Calculated properties

Compound  Symmetry  System  Functional  Remark  Result  measured
LuScSi2O7  C2  -  DFT-PBEsol  -  computed E_g^dir 4.844 eV  -
GaSbSTe2  -  freestanding sheet  DFT (LDA)  -  softest optical mode frequency at q = 0 (negative if unstable) -36.02 cm⁻¹  -
HfZrN2  P4/mmm  -2% uniaxial strain along [100]  PBEsol+SOC  -  average DOS within approximately ±0.2 eV of the Fermi level 0.304 states/eV per atom; average band velocity magnitude at E_F 10.05 10⁵ m/s  -
WC-type NbN  P-6m2  +3.6% shear strain between [1-100] and [11-20]  PET-OMat-S (machine-learned potential)  without LO-TO splitting  ω_max(Γ) 540 cm⁻¹  -
AgAl  P-6m2  +2.4% biaxial strain in the (0001) plane  PET-MAD-S 1.6 (machine-learned potential)  -  atomic volume 17.0 Å³ per atom  unstrained AgAl (R-3m): volume = 17.18 Å³/atom (diffraction)
CoFeN2  P-4m2  +1.6% biaxial strain in the (001) plane  DFT-PBE  -  computed band gap 0.00 eV  -
Fe3NiAsP  Pmc2_1  -  DFT-PBE  -  formation enthalpy -0.29 eV/atom  -
chalcopyrite ZnSnAs2  I-42d  -  DFT-PBEsol  -  atomic volume 25.1 Å³ per atom  volume = 25.04 Å³/atom (diffraction)
ordered Si0.5Ge0.5  Pmm2  -1.5% biaxial strain in the (001) plane  DFT-PBE  -  atomic volume 21.6 Å³ per atom  -
Al3PAs2  I-4m2  -  SevenNet-l3i5 (machine-learned potential)  -  bulk modulus 75 GPa  -
Sn2ZnF6  Immm  -  DFT (LDA)  -  computed band gap 2.89 eV  -
Fe2SSe  P4/nmm  +3% biaxial strain in the (001) plane, other dimensions held  r2SCAN+rVV10  doubtful  average DOS within approximately ±0.2 eV of the Fermi level 0.583 states/eV per atom  -
Cd3SSeTe  Cm  Cm order with 57% unlike pairs  r2SCAN+rVV10  doubtful: it includes the strain energy of another functional's geometry  relative energy vs. the Cm ordering with 71% heteroatomic pairs 1.654 meV atom⁻¹  -
C15 ZrMo2  Fd-3m  -0.8% biaxial strain in the (001) plane  DFT-PBEsol  -  atomic volume 17.7 Å³ per atom  unstrained ZrMo2 (Fd-3m): volume = 18.15 Å³/atom (diffraction)
Bi2O3  Fd-3m  -  PET-OMAD-S+D3(BJ) (machine-learned potential)  -  atomic volume 16.5 Å³ per atom  Bi2O3 (P-421c): volume = 16.88 Å³/atom (diffraction)
LiAsF6  R-3  on the lattice of LiPF6  HSE06@PBE  -  computed E_g^dir 8.014 eV  -
K2TaBiO6  Fm-3m  -  MACE-MPA-0 (machine-learned potential)  -  atomic volume 14.3 Å³ per atom  -
Fe2PtPd3Ni6  Pmm2  -  EAM (force field)  -  G_VRH 51.43 GPa; polycrystalline Young's modulus (Hill) 139.5 GPa; ν_VRH 0.356; longitudinal sound speed in the polycrystalline material 4.588 km/s; transverse acoustic velocity v_T in polycrystalline form 2.168 km/s; elastic Debye temperature θ_D 314.0 K  -
Ni5Zn4Ga  P4/m  -  DFT (LDA)  doubtful: it includes the strain energy of another functional's geometry  formation enthalpy -0.31 eV/atom  -
ordered Sn0.25Ge0.25Si0.5O2  Immm  -  r2SCAN+rVV10  -  m_h* (harmonic average over directions) 1.328 m0  -
GaAl2P3  P3m1  -  DFT-PBEsol  -  cell length a 3.861 Å; c-axis length 9.455 Å; density ρ 2.946 g cm⁻³; ⟨d_NN⟩ 2.363 Å  -
WMoN2  R3  +2.4% biaxial strain in the (11-20) plane  DFT-PBEsol  doubtful  strain-induced change in total energy 26.73 meV atom⁻¹  -
rocksalt AgBr  -  +0.5% biaxial strain in the (111) plane  DFT-HSE06  -  computed E_g^dir 3.950 eV  unstrained AgBr (phase not stated): smallest direct gap = 4.44 eV (4.2 K, exciton peak plus binding energy, optical absorption)
PbSrIr2O6  P-6m2  -  DFT (LDA)  doubtful: it includes the strain energy of another functional's geometry  formation enthalpy -1.41 eV/atom  -
Mg2SnSiN4  C2  -  MACE-MPA-0 (machine-learned potential)  -  atomic volume 12.6 Å³ per atom  -
GeTiO4  Cmmm  -  GW (G0W0 from PBE)  -  computed band gap 2.88 eV  -
CaCd2As2  P-3m1  +3% biaxial strain in the (0001) plane  DFT-PBE  without LO-TO splitting  ω_max(Γ) 169 cm⁻¹  -
TaVC2  P-6m2  at 3 GPa  PET-OMat-S (machine-learned potential)  -  atomic volume 10.0 Å³ per atom  -
ordered Cd0.25Zn0.75Te  P-43m  -  SevenNet-0 (machine-learned potential)  -  bulk modulus 41 GPa  -
1T-HfS2  -  +2% uniaxial strain along [1-100], other dimensions held  PBE+D3(BJ)  -  ⟨d_NN⟩ 2.544 Å; shortest Hf–X distance (X in the first shell) 2.544 Å; longest center-to-vertex distance in the Hf coordination polyhedron 2.559 Å  -
1T-HfSe2  -  +0.5% biaxial strain in the (0001) plane  PET-OMat-S+D3(BJ) (machine-learned potential)  without LO-TO splitting  ω_max(Γ) 218 cm⁻¹  -
SrFe2Si9  C2/c  -  DFT-PBE  -  total magnetic moment per atom 0.00 μB/atom  -